CsGaHP3O10 (P2/c): theory against experiment

Volume
- calculated, DFT-r2SCAN: 14.5 Å³/atom
- measured: 14.36 Å³/atom (295 K, diffraction)